DFT results

ordered EuFe2As0.5P1.5 (Amm2, no. 38), on the lattice of Eu2Pd4AsP3; PBEsol; net magnetization: 1.4 μB per atom
sodium scandium oxide (NaScO2) (R3m, no. 160); vdW-DF2; V/N: 13 Å³ per atom [experiment: NaScO2 (R-3m): volume 11.77 Å³/atom (diffraction)]
mercury hafnium chloride (HgHfCl6) (R-3, no. 148), +4.5% uniaxial strain along [0001]; r2SCAN+D3(BJ)-ATM; V/N: 26 Å³ per atom
calcium silver aluminum sulfide (Ca2AgAlS4) (I-42m, no. 121); r2SCAN+D3(BJ); V/N: 26 Å³ per atom
AlInSi2O7 (C2, no. 5); r2SCAN+rVV10 (remark: doubtful); harmonic mean of the directional hole effective masses: 2.251 m0
intermetallic NiCo2Al3 (P4/mmm, no. 123); PET-OMat-S (machine-learned potential); V/N: 12 Å³ per atom
titanium molybdenum nitride (TiMoN) (P4/nmm, no. 129); HSE06; V/N: 12 Å³ per atom
h-boron nitride, -1.5% uniaxial strain along [1-100]; r2SCAN+rVV10; frequency of the lowest Γ-point optical mode (negative values denote imaginary frequencies): 50.48 cm-1
barium copper oxide (Ba2CuO3) (Immm, no. 71), +1.5% biaxial strain in the (001) plane, other dimensions held; PBEsol+DMFT; max. long-lived d moment (PM state): 0.047 μB; largest instantaneous d-shell magnetic moment: 0.677 μB; effective mass enhancement: 1.168
SrCa4CdTe6 (C2/m); rev-vdW-DF2; harmonic mean of the directional hole effective masses: 0.290 m0
gold boride (Au3B2) (R-3c, no. 167), on the lattice of Pt3B2; HISS+SOC; electronic density of states near the Fermi level (within about 0.2 eV): 0.251 states/eV per atom
Sn6SiO8 (F-43m); PBEsol; total (electronic + ionic) dielectric constant: 14
Cs6B2SO5 (Pm, no. 6); r2SCAN; average ε_∞: 2.403; zero-frequency electronic refractive index (directional average): 1.550
zinc vanadium nitride (ZnVN2) (R-3m, no. 166); PBEsol; E_f: -0.5 eV/atom
cesium calcium phosphide (CsCaP) (P4/nmm, no. 129); r2SCAN; harmonic mean of the directional hole effective masses: 1.244 m0
Ca6SeS5 (C2/m); PBEsol (remark: doubtful); CBM effective mass: 0.39 m0
platinum silicide (PtSi2) (Fm-3m, no. 225); LDA; electronic density of states near the Fermi level (within about 0.4 eV): 0.312 states/eV per atom
BaPdHgIn (R3m); HSE06; theoretical band gap: 0.0 eV
niobium (Nb) (Fddd, no. 70), +0.75% biaxial strain in the (010) plane; HSE06; electronic density of states near the Fermi level (within about 0.2 eV): 0.902 states/eV per atom; mean magnitude of the group velocity on the Fermi surface: 6.361 10⁵ m/s; energy difference ΔE with respect to the unstrained lattice: 1.669 meV atom⁻¹; average of the two in-plane principal stresses (tension taken as positive): 1.780 GPa
rubidium platinum selenide (Rb2PtSe2) (Immm, no. 71), +2.4% biaxial strain in the (100) plane; r2SCAN; frequency of the lowest Γ-point optical mode (negative values denote imaginary frequencies): 48.12 cm-1; average ε_∞: 5.231; zero-frequency electronic refractive index (directional average): 2.287
W2NiAl3 (R-3m); MS1; electronic density of states near the Fermi level (within about 0.4 eV): 0.361 states/eV per atom
rhombohedral Al4C3 (R-3m), -1.5% uniaxial strain along [1-100]; PBEsol; energy difference ΔE with respect to the unstrained lattice: 2.375 meV atom⁻¹; uniaxial stress (tension positive): -4.340 GPa
YPdRhGe2 (I-4m2); PBEsol; resistivity–mean free path product in the basal plane: 21.42 10⁻¹⁶ Ω m²; (ρλ)_c: 11.12 10⁻¹⁶ Ω m²; Poisson's ratio (Voigt–Reuss–Hill average): 0.341; speed of sound (longitudinal, polycrystalline): 4.856 km s⁻¹; polycrystalline transverse sound velocity: 2.386 km s⁻¹; Debye temperature from elastic constants: 308.2 K
cobalt tin silicide (CoSnSi) (F-43m, no. 216); r2SCAN; V/N: 16 Å³ per atom
Zr4CuGa (I422); SG4; electronic density of states near the Fermi level (within about 0.4 eV): 1.061 states/eV per atom
Ca2Sn3O8 (C2/m), -2% uniaxial strain along [010]; HSE06; theoretical band gap: 4.4 eV
Hg3SSe2 (Cc, no. 9); Stillinger-Weber (force field); V/N: 27 Å³ per atom
ordered Cd0.75Zn0.25O (P-43m, no. 215); MACE-MPA-0+D3(BJ) (machine-learned potential); V/N: 15 Å³ per atom
sodium lithium strontium bromide (NaLiSrBr4) (Cm, no. 8); r2SCAN; Γ-point frequency of the computational cell's topmost phonon branch: 281.6 cm-1
ordered Cd0.75Hg0.25Se0.75Te0.25 (P3m1, no. 156); r2SCAN; density: 6.141 g/cc; avg. NN distance r_NN: 2.686 Å; unit-cell edge length a: 4.421 Å; c-axis lattice parameter: 14.42 Å; average of the 4 shortest interatomic distances from the Hg site: 2.759 Å
Au2SbTe (P-6m2, no. 187), on the lattice of Cu2SbTe; PBEsol; (ρλ)_c: 9.142 10⁻¹⁶ Ω m²
cesium silver bismuth chloride double perovskite (Fm-3m, no. 225), -2.4% biaxial strain in the (001) plane, other dimensions held; HSE06; theoretical minimum direct band gap: 3.760 eV